Calculated properties

compound & space group & system & functional & remark & E_form [eV per atom] & measured \\
\hline
α-KNO3 & - & - & revPBE+D3 & - & -1.02 & formation enthalpy = -494.5 kJ/mol (298.15 K, National Bureau of Standards evaluation of thermochemical measurements) \\
delta-MoN & P63mc & - & r2SCAN+rVV10 & - & -0.59 & MoN (phase not stated): formation enthalpy = -17 kcal/mol \\
L12 FePd3 & - & - & PBEsol & - & -0.08 & formation enthalpy = -63.99 kJ/mol (high-temperature direct synthesis calorimetry) \\
Dy4GaSbS9 & Aea2 & - & revPBE & - & -1.48 & - \\
K2AgVS4 & Fddd & - & PBE+D3 & - & -0.96 & - \\
antifluorite Na2Se & Fm-3m & - & rev-vdW-DF2 & - & -1.09 & formation enthalpy = -341.4 kJ/mol, or -1.179 eV/atom (298 K) \\
GaCl3 & C2/m & - & r2SCAN+rVV10 & - & -1.36 & formation enthalpy = -525 kJ/mol (298 K, thermochemical tables) \\
δ-YH2 & Fm-3m & - & revPBE & - & -0.63 & formation enthalpy = -54 kcal/mol, or -0.781 eV/atom (298.15 K) \\
Sr3Cu2Sc2O5S2 & I4/mmm & - & LDA & - & -2.68 & - \\
WOCl4 & I4 & - & RPBE & it relaxed far from the starting structure & -1.22 & formation enthalpy = -671.1 kJ/mol (298.15 K) \\
empressite (AgTe) & - & - & LDA & it relaxed far from the starting structure & 0.01 & - \\
cubic LuH2 & - & - & LDA & - & -0.85 & formation enthalpy = -49.5 kcal/mol, or -0.716 eV/atom (from dissociation pressures) \\
Li2B4O7 & I41cd & - & vdW-DF2 & - & -2.63 & formation enthalpy = -804 kcal/mol (298 K) \\
Ba3V2O8 & R-3m & - & PBE+D3 & - & -2.94 & - \\
Tl2TeI6 & P21/c & - & r2SCAN, corrected for spin-orbit coupling & - & -0.40 & - \\
B1 LiCl & - & - & revPBE+D3 & - & -2.02 & formation enthalpy = -408.8 kJ/mol (cubic, 298 K) \\
tetragonal TlInTe2 & I4/mcm & - & r2SCAN+rVV10, corrected for spin-orbit coupling & - & -0.44 & - \\
chalcopyrite ZnGeAs2 & - & - & MS2 & - & -0.16 & formation enthalpy = -73.2 kJ/mol, or -0.19 eV/atom \\
Pd2Ga & Pnma & - & rVV10 & - & -0.57 & formation enthalpy = -193.2 kJ/mol, or -0.6675 eV/atom (powder, direct synthesis calorimetry) \\
CuAl2-type Zr2Ni & - & geometry optimized with r2SCAN & RPA & from hcp Zr & -0.30 & formation enthalpy = -93.5 kJ/mol, or -0.323 eV per atom (by direct synthesis calorimetry) \\
K3B6O10Br & R3m & - & r2SCANh & - & -2.56 & - \\
orthorhombic SmCrO3 & - & - & revTPSS & - & -2.85 & - \\
TbInO3 & P63cm & - & PBEsol & - & -2.64 & - \\
bütschliite K2Ca(CO3)2 & - & - & BLYP & - & -2.07 & - \\
Na2In2SiS6 & Cc & - & vdW-DF3-opt2 & - & -0.88 & - \\
Tl3TaS4 & I-43m & - & vdW-DF-cx & - & -0.67 & - \\
rock-salt PbS & - & - & vdW-DF2 & - & -0.70 & formation enthalpy = -98.3 kJ/mol (rocksalt, 300 K) \\
Ce7Ni3 & P63mc & - & vdW-DF-cx & it relaxed far from the starting structure & -0.12 & - \\
C40 TaSi2 & P6422 & - & revTPSS & - & -0.64 & formation enthalpy = -116 kJ/mol (298 K) \\
D024 TiNi3 & - & - & LAK & - & -0.34 & formation enthalpy = -0.3609 eV/atom (hexagonal, 298 K) \\
B6O & R-3m & - & r2SCAN+rVV10 & - & -0.76 & - \\
rock-salt BaS & Fm-3m & - & vdW-DF2 & - & -2.37 & formation enthalpy = -110 kcal/mol (298 K) \\